revPBE run on tetragonal GaN₂Sc (space group #115), +1.5% uniaxial strain along [100] finished: mean atomic volume = 13.7 A^3/atom
GGA-PBEsol run on cubic SrTiO3 (space group Pm-3m), at 6 GPa finished: mean atomic volume = 11.5 A^3/atom [experimental value: SrTiO3 (Pm-3m) at ambient pressure: volume 11.85 Å³/atom (diffraction)]
GGA-PBE run on CdHg5Te6 (space group C2) finished: mean atomic volume = 33.2 A^3/atom
PET-OMat-S+D3(BJ) (machine-learned potential) run on 2H-SSeW, +1% biaxial strain in the (0001) plane finished: mean atomic volume = 19.0 A^3/atom